Computed values

| compound | symmetry | system | experiment | method | computed largest Eg near the Fermi energy [eV] | computed HOMO-LUMO energy gap ΔEHL [eV] |
|---|---|---|---|---|---|---|
| tetradymite-type Bi2Se2Te | - | chlorine-for-tellurium substitution (Cl_Te), with 14.3% chlorine | undoped Bi2Se2Te (alloy, R-3m): band gap 0.25 eV (ARPES at 10-80 K) | r2SCAN+D3(BJ) | 0.916 | 0.000 |
| AlB2PAs2 | Imm2 | - | - | HSE06 | 1.297 | 1.297 |
| CdZnO2 | P2, no. 3 | aluminum-for-zinc substitution (Al_Zn) (site 2 of 2), substituted fraction x = 1/6 | - | HSE06 | 1.296 | 0.000 |
| Ag2CdSnTe4 | I-42m, no. 121 | - | - | HISS | 0.940 | 0.940 |
| Sc3InAl4N8 | Pm, no. 6 | - | - | DD-r2SCANH | 4.493 | 4.493 |
| SrNb2O6 | C2/m, no. 12 | sulfur-for-oxygen substitution (S_O) (site 1 of 3), substituted fraction x = 1/18 | undoped SrNb2O6 (P21/c): band gap 4.18 eV (powder, UV-vis diffuse reflectance absorption edge) | GW (G0W0 from r2SCAN) | 4.737 | 4.737 |
| HfGeO4 | P4/nbm, no. 125 | scandium-for-hafnium substitution (Sc_Hf), substituted fraction x = 1/8 | - | PBEsol | 3.899 | 0.000 |
| chalcopyrite CdSnP2 | I-42d, no. 122 | chlorine-for-phosphorus substitution (Cl_P), substituted fraction x = 1/16 | undoped CdSnP2 (I-42d): band gap 1.17 eV | HISS | 1.252 | 1.252 |
| stannite Cu2CdSnS4 | I-42m | Te substituting for Sn, 1 in 4 | undoped Cu2CdSnS4 (tetragonal, I-42m): band gap 1.39 eV | HSE06 | 1.123 | 1.123 |
| CsYSnCl6 | P312, no. 149 | selenium-for-chlorine substitution (Se_Cl), with 16.7% selenium | - | TM | 2.399 | 0.096 |
| SiO2 | P6322 | Cu substituting for Si, 1 in 12 | undoped SiO2 (α-quartz, P3121): band gap 8.9 eV | r2SCAN | 4.923 | 0.604 |
| HgZnC4N4S4 | P1, no. 1 | - | - | DD-RSH-CAM | 5.079 | 5.079 |